C7H10BrNO4S (P-1): theory against experiment

Volume: calculated: r²SCAN+rVV10 10.06 Å³/atom | measured: 10.61 Å³/atom (298 K, diffraction)